Simulation summary

Experimentally, AlN (P63mc) has a volume of 10.43 Å³/atom (diffraction). At the rev-vdW-DF2 level, AlN in P-6m2 shows a volume per atom of 11.9 Å³/atom. According to SevenNet-0 (machine-learned potential), orthorhombic MoGe2 ((001)-plane biaxial strain: +3%, cell clamped out of plane) has a ΔE vs. the undeformed cell of 30.43 meV/atom and a ⟨σ∥⟩ (tension positive) of 9.035 GPa. According to DFT-LDA, a two-dimensional crystal of S3 Sb2 (+4.8% uniaxial strain along the shortest lattice vector) has an electron affinity (EA) of 5.52 eV. At the MACE-MPA-0 (machine-learned potential) level, Al1 N2 W1 in P3m1, trigonal shows an elastic stiffness constant C44 of 71.83 GPa, a Hill-averaged Poisson ratio of 0.355, a polycrystalline longitudinal elastic wave velocity vl of 6.063 km/s, a polycrystalline transverse sound velocity of 2.874 km/s and a Debye temperature from elastic wave velocities of 431.0 K. At the PET-OMAD-S (machine-learned potential) level, Al1 Bi1 H6 in Fm-3m, cubic shows a formation energy per atom of 0.29 eV per atom. At the SevenNet-l3i5+D3(BJ) (machine-learned potential) level, Na2CaH2Cl2 in P4/mmm shows a lowest ω_opt(Γ) (< 0 if imaginary) of -400.9 cm⁻¹. At the PET-OMat-S (machine-learned potential) level, Mo2 W5 in Fmmm, orthorhombic ((001) in-plane biaxial strain of +3%) shows a ΔE vs. the undeformed cell of 40.27 meV/atom and a ⟨σ∥⟩ (tension positive) of 12.64 GPa. At the DFT (PBE) level, Br1 Fe1 P1 Zn1 in Pm, monoclinic shows an a-axis length of 6.915 Å, a unit-cell parameter b of 3.448 Å, a c lattice constant of 7.137 Å, a mass per unit volume of 5.142 g/cm3, a mean nearest-neighbour distance of 2.444 Å and a lattice parameter β (conventional cell) of 118.2 deg. According to SevenNet-l3i5 (machine-learned potential), Ca1 O2 Zn1 in P-4m2, tetragonal has a lowest ω_opt(Γ) (< 0 if imaginary) of 154.7 cm⁻¹. At the PBEsol0 level, O8 Ta1 Ti1 V2 in Cm, monoclinic ((001)-plane biaxial strain: -3%, cell clamped out of plane) shows a theoretical energy band gap of 0.00 eV. According to DFT (PBEsol), Hf1 O6 Sn1 Sr2 in C2/m, monoclinic (at a pressure of 8 GPa) (remark: doubtful) has a hole conductivity effective mass (directional harmonic mean) of 2.076 m_e. According to DFT (PBEsol), O5 Sb1 Ta1 in Cmmm, orthorhombic has a lowest ω_opt(Γ) (< 0 if imaginary) of -171.8 cm⁻¹. According to HSE06@PBE, ZnSnO2 in Imma (at 4 GPa) has a theoretical energy band gap of 1.84 eV. According to DFT-LDA, a sheet of HfSe2 (+0.8% biaxial strain in its plane) has a theoretical energy band gap of 0.44 eV. According to PBE0@PBE, LiBS2 in R3m (at 6 GPa) has a theoretical energy band gap of 2.46 eV. According to PBE+U, Al1 Fe3 O6 in R3, rhombohedral (remark: doubtful) has a conduction-band effective mass of 4.29 m_e. According to DFT (PBEsol), O6 Pb2 Ru1 Ta1 in P4/mmm, tetragonal (uniaxial strain ∥ [001]: -1%) has a volume per atom of 12.7 Å³/atom. At the r2SCAN meta-GGA level, Hf1 S8 Zr3 in I-42m, tetragonal shows a volume per atom of 20.9 Å³/atom. At the TASK level, S1 Se2 Te1 Zn4 in Pm, monoclinic shows a theoretical energy band gap of 2.06 eV. At the DFT (PBEsol) level, Cd2Hg6S5Se3 in P3m1 shows a mass per unit volume of 7.119 g/cm3, a mean nearest-neighbour distance of 2.570 Å, an a-axis length of 4.219 Å, a c lattice constant of 27.62 Å and an average of the 4 shortest interatomic distances from the Hg site of 2.583 Å. At the DFT-LDA level, GaAlN2 in P3m1 (+1.6% biaxial strain in the (0001) plane) shows a conduction-band effective mass of 0.25 m_e. At the HSE06 hybrid DFT level, Ga1 In1 O6 Sc2 in P-3m1, trigonal (uniaxial strain ∥ [11-20]: +3%) shows a theoretical min. direct gap of 3.507 eV. At the SCAN level, O4 Ta1 Ti1 in Cmmm, orthorhombic shows a total magnetic moment per atom of 0.13 μ_B/atom. At the DFT (PBE) level, Al2 Ni1 Ru1 in P4/mmm, tetragonal ((001) in-plane biaxial strain of +0.8%) shows an a-axis length of 3.026 Å, a c lattice constant of 5.693 Å, a mass per unit volume of 6.808 g/cm3, a mean nearest-neighbour distance of 2.568 Å, a minimum first-shell coordination distance d_min of Al of 2.567 Å and a distance from Al to its farthest first-shell neighbor of 3.026 Å.